Task: estimate the r²SCAN result for NiAl(101̄0) surface in R3̄m, No. 166 (slab thickness = 5.5 Å) (remark: doubtful: it includes the strain energy of another functional's geometry).
Answer: surface energy σ 1.83 J/m^2

Task: estimate the GGA-PBEsol result for Li substituting for Zn in MgCdZnO3 in Cm (1 in 6).
Answer: substitution energy E_sub 0.99 eV

Task: estimate the WC result for ZB GaAs.
Answer: mean atomic volume 23.0 A^3/atom
When GaAs (F-43m) is measured, the volume is 22.59 Å³/atom (diffraction).

Q: What does GGA-PBEsol give for ordered Mg₀.₂₅Zn₀.₇₅O in Pm, No. 6?
A: The lattice parameter a is 5.193 Å, the unit cell dimension b is 3.256 Å and the cell length c is 5.609 Å.